{"formula": "orthorhombic ordered Ga0.75Al0.25Sb", "sg": "Amm2", "xc": "LDA", "relative energy vs. Pmm2 ordering [meV/atom]": 0.332}
{"formula": "TaNbO5", "sg": "I4mm", "xc": "MACE-MPA-0 (machine-learned potential)", "formation energy [eV per atom]": -2.76}
{"formula": "hexagonal-diamond Ge", "sg": "P63/mmc", "xc": "GGA-PBEsol", "atomic volume [Å3/atom]": 23.0, "observed": "Ge (Fd-3m): volume 22.64 Å³/atom (298 K, diffraction)"}
{"formula": "t-hafnium oxide", "case": "+1.5% biaxial strain in the (110) plane", "xc": "GGA-PBE", "strain along the (110) plane normal [%]": -0.584}
{"formula": "Ru4Ge3Sn", "sg": "R3", "case": "+0.8% biaxial strain in the (0001) plane", "xc": "GGA-PBE", "atomic volume [Å3/atom]": 15.6}
{"formula": "YbMn2Sb2", "sg": "P-3m1", "xc": "r²SCAN", "remark": "doubtful: the gap is so narrow that the bands may be crossed or inverted; 4f levels left out", "theoretical min. direct gap [eV]": 0.941}
{"formula": "rhombohedral niobium zirconium nitride Nb3Zr2N5", "sg": "R-3m", "xc": "LDA", "calculated density [g/cm3]": 8.179, "average nearest-neighbor distance ⟨dNN⟩ [Å]": 2.199, "unit-cell edge length a [Å]": 3.121, "unit-cell parameter c [Å]": 38.34, "average of the 6 shortest interatomic distances from the Nb site [Å]": 2.194}
{"formula": "cubic Cu-Co compound Cu5Co3", "sg": "Im-3m", "xc": "GGA-PBEsol", "magnetic moment per atom [Bohr magnetons per atom]": 0.47}
{"formula": "monoclinic ordered Si0.5Ge0.5", "sg": "Cm", "case": "+3% biaxial strain in the (001) plane", "xc": "GFN1-xTB (tight binding)", "E_strain [meV/atom]": 18.71, "avg. in-plane stress (+ = tension) [GPa]": 4.091}
{"formula": "AuCuO", "sg": "Cmme", "case": "at 3 GPa", "xc": "PET-OMat-S (machine-learned potential)", "remark": "doubtful: it relaxed to a cell whose proportions differ from the given one's by over 8%", "atomic volume [Å3/atom]": 15.0}
{"formula": "trigonal ordered ZnS0.5Te0.5", "sg": "P3m1", "xc": "Stillinger-Weber (force field)", "VRH shear modulus G [GPa]": 36.41, "Hill Young's modulus EH [GPa]": 96.84, "C11 [GPa]": 173.0, "C12 [GPa]": 87.53, "C13 [GPa]": 58.35, "C33 [GPa]": 123.0}
{"formula": "lead tin iodide PbSnI4", "case": "isolated sheet", "xc": "GGA-PBE", "average nearest-neighbor distance ⟨dNN⟩ [Å]": 3.233, "distance between the outermost atomic planes [Å]": 3.729, "unit-cell edge length a [Å]": 4.619, "unit-cell parameter b [Å]": 8.001, "average of the 3 shortest interatomic distances from the I site [Å]": 3.248}
{"formula": "W2VN3", "sg": "C2/m", "xc": "GGA-PBE", "electronic DOS in a window of about ±0.4 eV centered on the Fermi energy [states/eV per atom]": 0.592, "largest atomic spin magnetic moment [Bohr magnetons]": 1.571}
{"formula": "tetragonal Ir-Cu compound Ir2Cu", "sg": "I4/mmm", "case": "on the lattice of Co2Cu", "xc": "GGA-PBEsol", "electronic DOS in a window of about ±0.2 eV centered on the Fermi energy [states/eV per atom]": 1.172, "⟨vF⟩ [10⁵ m/s]": 4.317}
{"formula": "orthorhombic GeTe (germanium telluride)", "sg": "Pnma", "xc": "rVV10", "atomic volume [Å3/atom]": 29.1, "observed": "GeTe (Fm-3m): volume 27.27 Å³/atom (diffraction)"}
{"formula": "orthorhombic ordered Ge0.5Si0.5O2", "sg": "Pmn2_1", "case": "+0.8% biaxial strain in the (001) plane", "xc": "GGA-PBE", "theoretical energy band gap [eV]": 2.63}
{"formula": "Na2CoAlO4", "sg": "C2/m", "case": "-0.8% uniaxial strain along [001]", "xc": "GGA-PBEsol", "longest Co–X distance (X = first-shell neighbor) [Å]": 1.949, "average strain perpendicular to the loading direction [%]": 0.168}
{"formula": "tetragonal barium titanium tin oxide Ba2TiSnO6", "sg": "P4/mmm", "xc": "PBEsol+U", "theoretical min. direct gap [eV]": 1.921}
{"formula": "Ca2N", "sg": "R-3m", "xc": "PBE+D3(BJ)", "electronic DOS in a window of about ±0.2 eV centered on the Fermi energy [states/eV per atom]": 0.314, "⟨vF⟩ [10⁵ m/s]": 4.412, "orientationally averaged unscreened plasma frequency [eV]": 2.666, "in-plane Drude plasma frequency [eV]": 3.186, "c-axis unscreened plasma energy [eV]": 1.008, "ρ × λ (directional average) [10⁻¹⁶ Ω m²]": 30.98, "observed": "plasma energy 2.78 eV (Drude-Lorentz fit to reflectivity)"}
{"formula": "orthorhombic niobium zirconium tantalum silicide NbZrTa2Si8", "sg": "Amm2", "xc": "MACE-MPA-0 (machine-learned potential)", "lowest zone-center optical phonon frequency (negative if imaginary) [cm-1]": 92.50}
{"formula": "hcp scandium", "case": "+2.25% biaxial strain in the (10-10) plane", "xc": "WC", "remark": "without LO-TO splitting", "highest phonon wavenumber at q = 0 (without LO–TO splitting) [cm-1]": 219, "observed": "unstrained Sc (P63/mmc): highest zone-centre phonon 230.5 cm⁻¹ (inelastic neutron scattering)"}
{"formula": "trigonal Co-Cu-Ni compound CoCuNi", "sg": "P3m1", "xc": "EAM (force field)", "remark": "without LO-TO splitting", "highest phonon wavenumber at q = 0 (without LO–TO splitting) [cm-1]": 271}
{"formula": "tetragonal lithium gold antimonide LiAuSb", "sg": "P4/nmm", "case": "-3% biaxial strain in the (100) plane, other dimensions held", "xc": "r²SCAN", "electronic DOS in a window of about ±0.2 eV centered on the Fermi energy [states/eV per atom]": 0.447, "E_strain [meV/atom]": 13.96, "avg. in-plane stress (+ = tension) [GPa]": -3.356}
{"formula": "hexagonal ordered Si0.5Sn0.5", "sg": "P-6m2", "xc": "HSE", "remark": "doubtful: the step to a band edge, which was taken from another method's bands, may not hold here", "theoretical min. direct gap [eV]": 0.587}
{"formula": "orthorhombic SnS (tin monosulfide)", "sg": "Pnma", "xc": "GGA-PBEsol", "unit-cell edge length a [Å]": 11.14, "unit-cell parameter b [Å]": 3.988, "unit-cell parameter c [Å]": 4.228, "calculated density [g/cm3]": 5.332, "average nearest-neighbor distance ⟨dNN⟩ [Å]": 2.626, "minimum nearest-neighbour distance for Sn [Å]": 2.626, "observed": "a = 11.201, b = 3.988, c = 4.332 Å (powder XRD, on the paper's own axes), density 5.22 g/cm³ (herzenbergite)"}
{"formula": "orthorhombic Fe-Pt-Ni compound Fe2PtNi", "sg": "Cmmm", "case": "+3% biaxial strain in the (010) plane, other dimensions held", "xc": "GGA-PBEsol", "electronic DOS in a window of about ±0.2 eV centered on the Fermi energy [states/eV per atom]": 0.690, "⟨vF⟩ [10⁵ m/s]": 3.985, "spin polarisation near the Fermi level [%]": -51.21, "largest atomic spin magnetic moment [Bohr magnetons]": 2.778, "avg. in-plane stress (+ = tension) [GPa]": 12.51}
{"formula": "tetragonal ordered In0.5Ga0.5N", "sg": "P-4m2", "case": "+1% uniaxial strain along [110]", "xc": "GFN1-xTB (tight binding)", "atomic volume [Å3/atom]": 14.9}
{"formula": "hexagonal tantalum nitride Ta5N6", "sg": "P6_3/mcm", "case": "+1.5% biaxial strain in the (10-10) plane", "xc": "MACE-MPA-0 (machine-learned potential)", "atomic volume [Å3/atom]": 11.4, "observed": "unstrained Ta5N6 (P63/mcm): volume 10.92 Å³/atom (diffraction)"}
{"formula": "YIn3N4", "sg": "Pm-3m", "xc": "GGA-PBE", "remark": "doubtful", "electronic DOS in a window of about ±0.2 eV centered on the Fermi energy [states/eV per atom]": 0.016}
{"formula": "ReSSe", "case": "isolated sheet", "xc": "LDA", "electronic DOS in a window of about ±0.2 eV centered on the Fermi energy [states/eV per atom]": 0.259}
{"formula": "SrMg2As2", "sg": "P-3m1", "case": "on the lattice of CaMg2As2", "xc": "GGA-PBE", "lowest zone-center optical phonon frequency (negative if imaginary) [cm-1]": 112.1, "mean electronic dielectric constant ε∞": 8.794, "directionally averaged long-wavelength refractive index": 2.966}
{"formula": "La2FeAlO6", "sg": "P4/mmm", "xc": "GGA-PBE", "electronic DOS in a window of about ±0.2 eV centered on the Fermi energy [states/eV per atom]": 0.248, "spin polarisation near the Fermi level [%]": -58.43, "largest atomic spin magnetic moment [Bohr magnetons]": 2.286}